Calculated properties

Within HSE06, the (110) surface of thortveitite-type In2Ge2O7 in C2/m (10.6 Å film) is found to have a calculated direct gap E_g,dir of 3.337 eV. When bulk In2Ge2O7 (C2/m) is measured, the band gap is 4.43 eV.
Within HSE06, the (11-20) surface plane of Hg2CdS3 in P3m1, trigonal (8.5 Å film) is found to have a calculated direct gap E_g,dir of 1.714 eV.
The (11-20) surface of SiGe in P-3m1 (7.9 Å film, hydrogen-capped) was studied in HSEsol, where its calculated direct gap E_g,dir equals 2.370 eV.
Within LDA, the (001) surface plane of HfOS in P2_13, cubic (8.4 Å film) is found to have a calculated direct gap E_g,dir of 2.356 eV.
Within HSE06, the (11-20) surface of PbSiC2 in P3m1 (5.1 Å film) is found to have a calculated direct gap E_g,dir of 0.943 eV.
Within HSE06@PBE, the (010) surface of InAlPAs in Cc (4.1 Å film) is found to have a calculated direct gap E_g,dir of 2.707 eV.
Within r2SCAN, a two-dimensional crystal of Mo3S4Se2 in Cm, monoclinic (2 layers) is found to have a calculated direct gap E_g,dir of 1.416 eV.
The (100) surface plane of ZnHg2SeTe2 in Imm2, orthorhombic (4.4 Å film) was studied in HSEsol, where its calculated direct gap E_g,dir equals 2.006 eV.
GeSiO4 in I41md was studied in RPBE, where its calculated direct gap E_g,dir equals 2.126 eV.
The (11-20) surface plane of Na3ClI2 in P-3m1, trigonal (6.6 Å film) was studied in PBE, where its calculated direct gap E_g,dir equals 3.085 eV.
alpha-GeTe was studied in HSE06, where its calculated direct gap E_g,dir equals 1.047 eV.
Within rVV10, a two-dimensional crystal of BiTeI in P6_3mc, hexagonal (1 layer) is found to have a calculated direct gap E_g,dir of 1.885 eV. As measured, bulk BiTeI (P-3m1) has a band gap of 0.38 eV.
Within LDA, HgCdS2 in P3m1, trigonal is found to have a calculated direct gap E_g,dir of 0.189 eV.
Within HSE06@PBE, the (11-20) surface plane of AlInN2 in R3m, rhombohedral (8.3 Å film) is found to have a calculated direct gap E_g,dir of 1.893 eV. When Al0.5In0.5N (alloy, wurtzite, P63mc) is measured, the optical gap is 2.56 eV (film, sputtered on sapphire, degenerate n-type 10^20-10^21 cm-3, Burstein-Moss shifted).
The (010) surface plane of PdSeS in Pca2_1, orthorhombic (17.6 Å film) was studied in HSE06, where its calculated direct gap E_g,dir equals 0.779 eV. Experiment gives bulk PdSeS (alloy, Pbca) a band gap of 0.65 eV.
The (010) surface plane of brookite TiO2 in Pbca, orthorhombic (9.2 Å film) was studied in PBE, where its calculated direct gap E_g,dir equals 2.595 eV. When bulk TiO2 (brookite, Pbca) is measured, the band gap is 3.2 eV (direct).
Within HSE06, the (100) surface of SnPbSeTe in P4/nmm (4.4 Å film) is found to have a calculated direct gap E_g,dir of 1.749 eV.
Within WC, the (11-20) surface plane of SnSiGe2 in R3m, rhombohedral (8.2 Å film, hydrogen-capped) is found to have a calculated direct gap E_g,dir of 1.202 eV.
The (100) surface of In2Ga3P5 in Imm2 (8.0 Å film) was studied in WC, where its calculated direct gap E_g,dir equals 1.407 eV. Experiment gives Ga0.6In0.4P (alloy, F-43m) an optical gap of 1.85 eV (approximate, 3.5-4 nm film made by ion implantation on GaP(111), optical absorption).
A sheet of alpha-SnO in P4/nmm (5 layers) was studied in PBE+D2, where its calculated direct gap E_g,dir equals 1.772 eV. Experimentally, bulk SnO (P4/nmm) has a smallest direct gap of 2.5 eV.
The (10-10) surface plane of wurtzite InN (9.2 Å film) was studied in r2SCAN, where its calculated direct gap E_g,dir equals 0.473 eV. Experiment gives bulk InN (wurtzite, P63mc) a band gap of 0.69 eV (298 K).
A sheet of 3R-MoSSe in R3m (3 layers) was studied in HSE06@PBE, where its calculated direct gap E_g,dir equals 0.899 eV.
The (11-20) surface plane of AlInCdO4 in R3m, rhombohedral (8.4 Å film) was studied in PW91, where its calculated direct gap E_g,dir equals 1.155 eV.
The (110) surface plane of zinc-blende GaAs in F-43m, cubic (4.0 Å film) was studied in PBEsol, where its calculated direct gap E_g,dir equals 1.712 eV. As measured, bulk GaAs (F-43m) has a band gap of 1.42 eV (300 K, bulk).